1. TaTiW4 [No. 12]: r2SCAN formation energy -0.08 eV/atom
2. PbB2Se4 [I422]: HSE06 formation energy -0.30 eV/atom
3. SrAl2O4 [Ama2]: rigid-ion Morse (force field) lowest zone-center optical phonon frequency (negative if imaginary) -41.82 cm⁻¹
4. C22H18Cl2N2Pd [P-1]: SevenNet-l3i5+D3(BJ) (machine-learned potential) (remark: without LO-TO splitting) maximum zone-center phonon frequency (no LO-TO splitting) 3200 cm⁻¹
5. CN6O [No. 62], under 2 GPa: r2SCAN+D3(BJ) theoretical minimum direct band gap 3.774 eV
6. BeSe2 [No. 58]: HSE06 lattice parameter a 4.865 Å, b 5.883 Å, cell length c 3.664 Å, theoretical density 5.287 g/cm^3, average nearest-neighbor distance 2.383 Å, d_min(Se–first shell) 2.358 Å
7. Pd3InSn3Bi [Pmm2], at 4.5 GPa: SCAN+rVV10 density of states N(E) averaged over approximately EF ± 0.2 eV 0.364 states/eV per atom
8. HfSn2PtS8 [P3m1]: HSE06 theoretical band-gap energy 1.57 eV
9. Sr4Al6O12Te [No. 217]: PBEsol volume per atom 18.1 Å3/atom
10. ordered PbHg3Se2Te1.5S0.5 [No. 42]: PET-OMat-S (machine-learned potential) (remark: without LO-TO splitting) maximum zone-center phonon frequency (no LO-TO splitting) 210 cm⁻¹
11. BaMgF4 (barium magnesium tetrafluoride) [No. 63], under uniaxial strain of +3% in the [010] direction, other dimensions fixed: SCAN0 theoretical minimum direct band gap 10.25 eV [lab value: unstrained BaMgF4 (Cmc21): optical gap = 9.5 eV (absorption onset from transmission and excitation spectra)]
12. ordered Ta0.5Nb0.5Mo4 [No. 83]: vdW-DF-C09 density of states N(E) averaged over approximately EF ± 0.2 eV 0.515 states/eV per atom
13. Ta2Pt2AlIn [P-4m2]: LDA effective mass of electrons 0.17 m_0
14. Ti3MoRu3Co [No. 99]: HSEsol magnetization M 0.30 μB/atom
15. CsMg4SbBi2 [No. 123]: MACE-MPA-0+D3(BJ) (machine-learned potential) C44 14.91 GPa, Poisson's ratio (Voigt–Reuss–Hill average) 0.272, vL (polycrystal) 3.042 km s⁻¹, polycrystalline transverse sound velocity 1.701 km s⁻¹, θD from elastic constants 178.0 K
16. HfCdMg2 [No. 123], same cell size and shape as TiCdMg2: PET-MAD-S 1.6 (machine-learned potential) C44 61.93 GPa, Poisson's ratio (Voigt–Reuss–Hill average) 0.324
17. MoCu3Al6 [No. 156]: SevenNet-0 (machine-learned potential) formation energy -0.21 eV/atom
18. GeO (germanium(II) oxide) [No. 51]: HSE06+D3(BJ) (remark: doubtful) theoretical band-gap energy 0.66 eV
19. InGa4P2As3 [Imm2]: HSE06 theoretical minimum direct band gap 1.456 eV
20. TiPt2Al5 [I4/mmm]: HSE12 theoretical band-gap energy 0.00 eV
21. NiCu5 [P2/m]: PBEsol theoretical band-gap energy 0.00 eV
22. Ca3SrNb2O9 [No. 164]: r2SCAN volume per atom 15.0 Å3/atom
23. Ru2P2SeS [P-1], P-1 order with 57% unlike pairs: OFR2 (remark: doubtful: it includes the strain energy of another functional's geometry) total energy with respect to the P-1 configuration with 36% unlike-atom pairs 4.294 meV atom⁻¹
24. CsPF4 [No. 5]: HSE06 formation energy -2.62 eV/atom